Calculated properties

| Formula | Space group | Theory | Remark | Result |
|---|---|---|---|---|
| Ce₅V₂O₁₂ | P1 | r2SCAN+U | One structure of this formula that might lie lower, Ce5V2O12 (from Alexandria, space group C2/m, with 19 atoms in its primitive cell), went uncalculated, so the energy above the hull may be too low | energy above the convex hull 19 meV atom⁻¹ |
| CaCuScTe₂S | Cmcm | DFT (r2SCAN) | - | energy above the convex hull 70 meV atom⁻¹; atomization energy per atom 4.32 eV per atom; crystallographic density Dx 5.11 g cm⁻³; ΔHf (incl. SOC) -1.394 eV per atom |